Crystal  Space group  System  Method  Remark  Result  experimental value
BaMg2As2O8  No. 148  -  DFT-r2SCAN  -  magnetic moment 0.00 μB per atom  -
Ni7B3  No. 186  phosphorus interstitial defect  DFT-r2SCAN  with one B atom pushed out of its site, with the framework broken  binding energy of one added P atom -0.64 eV  -
L12 PdCu3  Pm-3m  -  DFT-r2SCAN  -  formation energy -0.10 eV per atom  -
GdNbO4  C2/c  -  DFT-r2SCAN  -  formation energy -3.41 eV per atom  -
GaZr2C MAX phase  -  -  revTPSS  -  density 6.53 g/cm³; states at Fermi level 0.33 per eV per atom  -
SnGaSr(10-12)  No. 194  -  DFT-r2SCAN  -  surface energy 0.78 J/m²  -
Nb4SrO6  No. 123  helium interstitial defect  DFT-r2SCAN  -  binding energy of one added He atom -1.19 eV; volume that one added He atom takes up 2.2 Å³; change of the cell's net moment with one He atom added 0.00 μB  -
Sn2CuBa  No. 63  -  DFT-r2SCAN  -  formation energy -0.50 eV per atom  -
Ni12Mn3Ta  No. 123  -  DFT-r2SCAN  -  bulk modulus 196 GPa  -
In5As3S3  No. 25  -  DFT-r2SCAN  -  density 4.72 g/cm³; energy above competing phases 43 meV/atom; cohesive energy 3.19 eV/atom  -
V3ScO9  No. 4  -  r2SCAN+rVV10  -  density 4.28 g/cm³; energy above competing phases 43 meV/atom; cohesive energy 6.21 eV/atom  -
ZrNa2TeO6  No. 148  -  DFT-r2SCAN  -  magnetic moment 0.00 μB per atom  -
Nb8CrCo7Sr16O48  No. 12  -  r2SCAN+U  -  magnetic moment 0.04 μB per atom  -
beta-mercuric chromate  -  -  DFT-r2SCAN  -  formation energy -1.33 eV per atom  -
Zr3S4  Cmmm  -  DFT-r2SCAN  -  bulk modulus 103 GPa  -
Sc2S  No. 164  -  r2SCAN+rVV10  -  magnetic moment 0.00 μB per atom  -
In3MgTm5  No. 193  -  DFT-r2SCAN  4f moments left out; the magnetic order is undecided  magnetic moment 0.09 μB per atom  -
AlZr2C MAX phase(10-10)  No. 194  -  DFT (LDA)  -  work function 3.67 eV  -
GaPd2  No. 62  -  DFT-r2SCAN  -  bulk modulus 166 GPa  -
Zn5Te4S  No. 82  -  r2SCAN+rVV10  -  theoretical band gap 1.86 eV  -
VTi4N4(3 1 0)  No. 87  -  DFT-r2SCAN  -  surface energy 1.74 J/m²  -
HfCaN2  No. 166  -  DFT-r2SCAN  -  electronic permittivity 8.10; lowest optical vibration at Γ 127 cm⁻¹; highest vibration at Γ, with the longitudinal shift 633 cm⁻¹  -
Al8Mn4Zr(1 0 1)  No. 139  -  DFT-r2SCAN  -  surface energy 1.72 J/m²  -
GaEr3S6  No. 36  -  DFT-r2SCAN  -  volume 22.2 Å³ per atom  volume = 21.75 Å³/atom (diffraction)
NaGeTaO5(1 0 0)  No. 15  -  DFT-r2SCAN  -  surface energy 1.08 J/m²  -
Be4CdTe5  No. 119  thallium replacing cadmium  r2SCAN+rVV10, against HSE06's band edges  -  defect's donor level, below the conduction-band bottom 1.49 eV; defect's acceptor level, above the valence-band top 1.34 eV; defect's deepest level, from the nearer band edge 1.13 eV  -
Pb3Ni4Si  No. 11  -  DFT-r2SCAN  -  volume 17.2 Å³ per atom  -
V5Ge  No. 65  -  DFT-r2SCAN  -  bulk modulus 195 GPa  -
In2Na2SiS6(1 1 0)  No. 9  -  r2SCAN+rVV10  -  surface energy 0.46 J/m²  -
Sr2GeN2  No. 64  -  DFT-r2SCAN  -  density 4.87 g/cm³; energy above competing phases 7 meV/atom; cohesive energy 4.22 eV/atom; states at Fermi level 0.05 per eV per atom  -
Ti2ZrN4  No. 63  -  DFT-r2SCAN  -  formation energy -1.73 eV per atom  -
Sn2Zr5C3  No. 166  -  DFT-r2SCAN  -  shear modulus 101 GPa; Young's modulus 248 GPa  -